Calculated properties

| crystal | symmetry | measured | method | remark | calculated band gap [eV] |
|---|---|---|---|---|---|
| scheelite-type PbMoO₄ | - | - | G0W0 with spin-orbit coupling | - | 4.12 |
| SrCa(O2)2 | C2 | - | r2SCAN+rVV10 | - | 3.54 |
| LuAlO₃ | P6₃cm | - | r2SCAN meta-GGA | - | 4.44 |
| Ti₅TaO₃ | P31m | - | r2SCAN meta-GGA | - | 0.00 |
| WSeS | Pnnm | WSeS (P3m1): optical gap = 1.89 eV (film, 1 layer, 4 K, reflectance contrast and photoluminescence) | HSE06 hybrid DFT | - | 1.50 |
| epsilon-InSe | P-6m2 | band gap = 1.31 eV (4 K, near-band-edge photoluminescence peak) | HSE06 hybrid DFT | - | 1.15 |
| Sc₆Ni₁₂IrPt₃Si₇ | R3m | - | r2SCAN meta-GGA | - | 0.00 |
| Mg8TiCd8Sn15P32 | P-4 | - | HSEsol | - | 1.81 |
| Mg2GeO4 | Fd-3m | Mg2GeO4 (spinel, Fd-3m): optical gap = 5.1 eV (film, spectroscopic ellipsometry) | HSE06 hybrid DFT | - | 5.22 |
| PbSnTe₂ | P4/m | - | HSE06 hybrid DFT | - | 0.86 |
| SrCo2F6 | P-31m | - | HSE06 hybrid DFT | - | 5.08 |
| Pr4Ru3Rh12Hg9B8 | Cmmm | - | r2SCAN meta-GGA | 4f levels left out | 0.00 |
| Ni₈SiSe₁₅ | Cm | - | HSE06 hybrid DFT | - | 0.75 |
| Ba5PS3 | P2/m | - | r2SCAN+rVV10 | - | 0.00 |
| beta-MgMoO₄ | - | band gap = 4.97 eV (single crystal, optical absorption edge) | HSE06 hybrid DFT | - | 5.39 |
| CsBaZr₂O₆ | Fm3̄m | - | r2SCAN meta-GGA | - | 0.00 |